Task: estimate the DFT (PBEsol) result for half-Heusler TaFeSb.
Answer: formation energy from the elements -0.37 eV per atom

Q: What does DFT (PBE) give for Cs₃Tl₂Cl₅ (space group P4/mmm)?
A: The harmonic mean of the directional hole effective masses is 2.208 m0.

Task: estimate the DFT (PBE) result for HfZrO₄ (space group P4̄m2) (ε_[110] = -0.8%, uniaxial).
Answer: conduction-band effective mass 0.89 m0

Task: estimate the DFT (LDA) result for Sn₄Pb₉Si₃ (space group P3m1).
Answer: density of states within about 0.4 eV of the Fermi energy 0.286 states/eV per atom

Task: estimate the LDA+U result for KCr3O8 (space group C2/m) (spins alternating (010) planes) (remark: doubtful: it includes the strain energy of another functional's geometry).
Answer: energy relative to the FM-initialized state 11.33 meV per Cr atom

Task: estimate the DFT (PBE) result for PdPt₃Ge₂Si₂ (space group Pm) ((001) biaxial strain, ε_∥ = +2.4%, ε_⊥ = 0).
Answer: density of states within about 0.2 eV of the Fermi energy 0.273 states/eV per atom, E(ε) − E(0) 17.01 meV per atom and avg. in-plane stress (+ = tension) 6.768 GPa

Q: What does DFT (r2SCAN) give for Pt2Pd2GeSi3 (space group Pm) (+3% shear strain between [100] and [010])?
A: The density of states within about 0.2 eV of the Fermi energy is 0.241 states/eV per atom, the E(ε) − E(0) is 3.054 meV per atom and the shear component of the stress tensor is 2.137 GPa.

Q: What does DFT (PBE) give for CaF₂ (space group Fm3̄m)?
A: The atomic volume is 14.0 A^3/atom.
As measured, CaF2 (Fm-3m) has a volume of 13.59 Å³/atom (diffraction).

Task: estimate the DFT (PBEsol) result for YTaO4 (space group P-4m2) (remark: doubtful).
Answer: conduction-band effective mass 0.66 m0

Q: What does DFT (PBE) give for BaTi₂O₅ (space group C2/m)?
A: The calculated energy band gap is 1.87 eV.
In experiments on BaTi2O5 (C2), the band gap is 3.4 eV (single crystal, optical absorption edge).

Q: What does SevenNet-0 (machine-learned potential) give for TiPtTe4 (space group P2/m) (remark: doubtful: it includes the strain energy of another functional's geometry)?
A: The formation energy from the elements is -0.55 eV per atom.

Q: What does DFT (PBE) give for Ge₃SSeTe (space group Cm) (+6.75% [010]/[001] shear strain)?
A: The E(ε) − E(0) is 15.21 meV per atom and the shear component of the stress tensor is 2.923 GPa.

Q: What does rev-vdW-DF2 give for SnGe₃Se₂Te₂ (space group Pm)?
A: The unit cell dimension a is 4.496 Å, the b-axis length is 4.125 Å, the cell length c is 11.54 Å, the ρ_calc is 5.819 g/cm3, the ⟨d_NN⟩ is 2.711 Å and the conventional unit-cell parameter β is 90.76 °.

Q: What does DFT (LDA) give for GaAl₄P₂Sb₃ (space group R3m) ((101̄0) in-plane biaxial strain of -2.25%)?
A: The E(ε) − E(0) is 10.95 meV per atom and the avg. in-plane stress (+ = tension) is -3.175 GPa.

Q: What does RPBE give for TiWN (space group Cm)?
A: The density of states within about 0.2 eV of the Fermi energy is 0.369 states/eV per atom.

Q: What does DFT (LDA) give for ZrNbN₂ (space group P6̄m2) ((0001) in-plane biaxial strain of -1.5%)?
A: The density of states within about 0.2 eV of the Fermi energy is 0.326 states/eV per atom, the average band velocity magnitude at E_F is 4.586 10⁵ m/s, the E(ε) − E(0) is 10.93 meV per atom and the avg. in-plane stress (+ = tension) is -10.61 GPa.

Q: What does B3LYP give for NaCaAsO₄ (space group Pnma)?
A: The calculated energy band gap is 5.71 eV.

Q: What does PET-OMat-S (machine-learned potential) give for ZrCoNiSi2 (space group I-4m2) (remark: without LO-TO splitting)?
A: The highest phonon wavenumber at q = 0 (without LO–TO splitting) is 483 cm⁻¹.

Task: estimate the PET-OMat-S (machine-learned potential) result for Ta₃NiSi₄ (space group Pm).
Answer: softest optical mode frequency at q = 0 (negative if unstable) 95.22 cm⁻¹

Q: What does DFT (LDA) give for InGaSeTe (space group R3m) ((0001) in-plane biaxial strain of -1%)?
A: The softest optical mode frequency at q = 0 (negative if unstable) is 41.93 cm⁻¹.

Q: What does DFT (r2SCAN) give for L12 TaRh₃ (space group Pm3̄m)?
A: The atomic volume is 14.4 A^3/atom.
Measurements on it find a volume of 14.38 Å³/atom (diffraction).

Q: What does DFT (r2SCAN) give for Nb2CAs MAX phase (space group P63/mmc) (-1.5% biaxial strain in the (0001) plane)?
A: The strain perpendicular to the (0001) plane is 1.361 %.

Q: What does MACE-MPA-0 (machine-learned potential) give for SrCaO₂ (space group R3̄m)?
A: The arithmetic mean of the Voigt and Reuss shear moduli is 61.92 GPa, the Young's modulus (Voigt–Reuss–Hill average) is 151.9 GPa, the C11 is 172.9 GPa, the C12 is 52.98 GPa, the C13 is 49.69 GPa and the C33 is 181.4 GPa.

Task: estimate the DFT (LDA) result for RuMoN2 (space group R-3m) (at 2 GPa).
Answer: density of states within about 0.2 eV of the Fermi energy 0.668 states/eV per atom and average band velocity magnitude at E_F 4.773 10⁵ m/s